DFT results

With CHGNet 0.3.0 (machine-learned potential), we obtain for rutile TaO<sub>2</sub> a volume of 12.0 Å³/atom. In the lab, TaO2 (I41/a) shows a volume of 11.31 Å³/atom (diffraction).

With SevenNet-0 (machine-learned potential), we obtain for Ca<sub>2</sub>Br<sub>3</sub>I (space group P-6m2) (remark: without LO-TO splitting) a highest zone-center phonon of 205 cm-1.

Calculations on Hg<sub>2</sub>SSe (space group P3m1) with PET-OMat-S (machine-learned potential) yield a lowest optical phonon at the zone centre (negative if imaginary) of 23.89 cm⁻¹.

Calculations on HfSnO4 (space group Cmmm) (-2% uniaxial strain along [010]) with PBEsol yield a hole mass (harmonic mean over directions) of 1.597 m_e, an energy relative to the unstrained cell of 6.819 meV/atom and a uniaxial stress, positive in tension of -8.639 GPa.

Calculations on the titanium vanadium oxide TiVO<sub>4</sub> (space group Cmmm) ((010) biaxial strain, ε<sub>∥</sub> = +1%, ε<sub>⊥</sub> = 0) with PET-OMat-S (machine-learned potential) yield an energy relative to the unstrained cell of 3.690 meV/atom and a mean in-plane stress, positive in tension of 5.415 GPa.

Calculations on SiO2 (space group C2/c) (-0.75% uniaxial strain along [100]) with PBEsol (remark: doubtful) yield a hole mass (harmonic mean over directions) of 2.465 m_e.

With PBEsol, we obtain for MoPt2Si3 (space group Pmc21) (-0.5% uniaxial strain along [001]) a longest distance from Mo to its first shell of neighbours of 2.913 Å and a mean transverse strain of 0.128 %.

With PET-OMat-S (machine-learned potential), we obtain for the scandium niobium silicide ScNbSi<sub>2</sub> (space group Pmc2<sub>1</sub>) ((001) plane strained biaxially by -1.5%) an energy relative to the unstrained cell of 6.374 meV/atom and a mean in-plane stress, positive in tension of -4.177 GPa.

With MACE-MPA-0 (machine-learned potential), we obtain for the iron cobalt nickel boride FeCo<sub>2</sub>NiB<sub>4</sub> (space group Pm) ((100) plane strained biaxially by -1.5%) a volume of 7.7 Å³/atom.

With LDA (VWN), we obtain for TaNiAl<sub>2</sub> intermetallic (space group I4/mmm) (pressure: 4.5 GPa) a density of states within about 0.2 eV of the Fermi level of 0.772 states/eV per atom and a mean Fermi velocity of 2.787 10⁵ m/s.

Calculations on SnSi<sub>3</sub>Ge<sub>4</sub> (space group Amm2) ((001) plane strained biaxially by -2%) with PBE (remark: without LO-TO splitting) yield a highest zone-center phonon of 392 cm-1.

With PBE, we obtain for hcp Al a lowest optical phonon at the zone centre (negative if imaginary) of 140.4 cm⁻¹.